| compound | space group | system | method | remark | result | expt. |
|---|---|---|---|---|---|---|
| Al₂ZrN₃ | R3m | - | DFT-r2SCAN | - | density 4.65 g/cm³; energy above competing phases 112 meV/atom; cohesive energy 6.17 eV/atom | - |
| Y₂ZnGeO₆ | Fddd | - | DFT-r2SCAN | - | formation energy -2.81 eV per atom | - |
| Ca3Ti3Cu4 | P4/mmm | - | DFT-r2SCAN | - | largest atomic moment 1.19 μB; magnetisation 0.00 T; size of the spin polarisation at Fermi level 0.00 %; lead of parallel spins over the best other order -89 meV per magnetic atom | - |
| lithiomarsturite (LiCa₂Mn₂Si₅O₁₄(OH)) | - | - | r2SCAN+U | - | net magnetic moment 0.00 μB per atom | - |
| Y₄RuCd | F4̄3m | (100) slab | DFT-r2SCAN | - | surface energy 1.15 J/m² | - |
| FeGa3O6 | P-6m2 | - | PBE0 | - | volume 10.3 Å³ per atom | - |
| NASICON-type Na₄Zr₂Ge₃O₁₂ | - | - | DFT-HSE06 | - | formation energy -2.33 eV per atom | - |
| RhAu₃Sb₂ | P1 | - | r2SCAN+rVV10 | - | formation energy -0.20 eV per atom | - |
| iron carbide (Fe₃C) | P6₃22 | - | DFT-r2SCAN | - | density 7.33 g/cm³; energy above competing phases 149 meV/atom; cohesive energy 5.25 eV/atom; states at Fermi level 0.57 per eV per atom | Fe3C (cementite, Pnma): density = 7.694 g/cm³ |
| InMoO₃ | P2₁/m | - | DFT-r2SCAN | - | net magnetic moment 0.00 μB per atom | - |
| Co₂GeAs | P6̄m2 | - | DFT-r2SCAN | - | shear modulus 56 GPa; Young's modulus 149 GPa | - |
| MoFe₃Al₆Si₂ | P4/nmm | (110) slab | DFT-r2SCAN | - | work function 4.47 eV | - |
| GaNbO3 | Pca21 | - | DFT-r2SCAN | - | net magnetic moment 0.00 μB per atom | - |
| TlAgS2 | I-4m2 | (112) surface | DFT-r2SCAN | - | ionization potential 4.63 eV | - |
| Zr2PtSb4 | P-4m2 | - | r2SCAN+rVV10 | - | volume 23.2 Å³ per atom | - |
| MgMn2MoO6 | P1 | - | r2SCAN+U | - | largest atomic moment 4.08 μB; magnetisation 0.00 T; lead of parallel spins over the best other order -17 meV per magnetic atom | - |
| Ni₂TiS₄ | Cm | - | the RPA on formation and cohesion (on r2SCAN's orbitals) | - | cohesive energy by the RPA 4.23 eV per atom | - |
| iron palladium (FePd) | P2₁/m | (100) slab | DFT-r2SCAN | - | work function 4.41 eV | - |
| orthorhombic CaNbO₃ | - | - | DFT-r2SCAN | - | shear modulus 82 GPa; Young's modulus 214 GPa | - |
| Sr2ON2 | I41/amd | - | DFT-HSE06 | - | calculated least direct gap 1.55 eV | - |
| GaSnO3(NO) | Pc | - | r2SCAN+rVV10 | - | largest atomic moment 0.36 μB; magnetisation 0.00 T; lead of parallel spins over the best other order -68 meV per magnetic atom | - |
| YNi₂Au₃ | P3̄m1 | - | DFT-r2SCAN | the magnetic order is undecided | net magnetic moment 0.00 μB per atom | - |
| BaSnNbN3 | P4/nmm | - | DFT-r2SCAN | - | density 6.25 g/cm³; energy above competing phases 57 meV/atom; cohesive energy 5.18 eV/atom | - |
| MnGe | P213 | - | DFT-PBEsol | - | largest atomic moment 1.92 μB; magnetisation 0.85 T; size of the spin polarisation at Fermi level 18 %; lead of parallel spins over the best other order 33 meV per magnetic atom | ordered moment = 1.83 μB (B20 cubic, for Mn, 10 K, neutron powder diffraction), saturation moment per atom = 1 μB (cubic B20 (FeSi type), ceramic, high-field magnetisation) |
| Nb₃P₄ | P6₃/mmc | - | r2SCAN+rVV10 | - | volume 16.5 Å³ per atom | - |
| Ca₅Cu₄S₇ | P6₃/mmc | - | DFT-r2SCAN | - | density 3.65 g/cm³; energy above competing phases 25 meV/atom; cohesive energy 4.51 eV/atom | - |
| Co4B6O13 | I-43m | - | r2SCAN+U | - | shear modulus 94 GPa; Young's modulus 243 GPa | - |
| Cs₃AgO | P6₃/mmc | - | DFT-HSE06 | - | calculated least direct gap 2.24 eV | - |
| Sr₃Nb₂As₄ | P2 | - | DFT-r2SCAN | - | largest atomic moment 0.29 μB; magnetisation 0.01 T; size of the spin polarisation at Fermi level 10 %; lead of parallel spins over the best other order -9 meV per magnetic atom | - |
| SbO2 | C2 | - | DFT-r2SCAN | - | volume 17.2 Å³ per atom | SbO2 (Pna21): volume = 12.90 Å³/atom (diffraction) |
| CaZn₂P₂ | P3̄m1 | - | LAK | - | density 3.95 g/cm³; energy above competing phases -109 meV/atom | - |
| SrSnNbN₃ | P3̄m1 | - | DFT-r2SCAN | - | formation energy -0.72 eV per atom | - |